Simulation summary

When undoped AlAs (F-43m) is measured, the band gap is 2.16 eV. PBE predicts that a neutral arsenic-on-aluminum antisite in AlAs in Imm2 (32-atom supercell at -1.6% (110) epitaxial strain) has a calculated largest energy gap near the Fermi level of 0.324 eV and a calculated ε(lowest unoccupied) − ε(highest occupied) of 0.275 eV.
PBE predicts that GeLaPt in I4_1md has an E_form of -1.10 eV/atom.
PBEsol gives GeSi7Sn2 in Cm (remark: doubtful: it relaxed to a cell whose proportions differ from the given one's by over 8%) a DOS within ~0.4 eV of EF of 0.108 states/eV per atom.
WC predicts that the (110) surface of rock-salt LaTe in Fm-3m (13.6 Å film) (remark: doubtful) has a DOS within ~0.2 eV of EF of 0.732 states/eV per atom.
LDA predicts that a two-dimensional (2D) nanosheet of MoSSe in Pm (1 ML) (remark: doubtful) has an E_vac − E_VBM of 6.12 eV.
MACE-MPA-0 (machine-learned potential) gives the (11-20) surface plane of AsGa2P in P3m1 (slab thickness = 7.8 Å) a surface energy of 0.56 J m-2.
PBE predicts that the (010) surface plane of HfO4Zr in Pc (slab thickness = 10.6 Å) has a surface energy of 1.13 J m-2.
WC predicts that the (0001) surface plane of Bi-I (slab thickness = 7.8 Å) has a DOS within ~0.2 eV of EF of 0.124 states/eV per atom.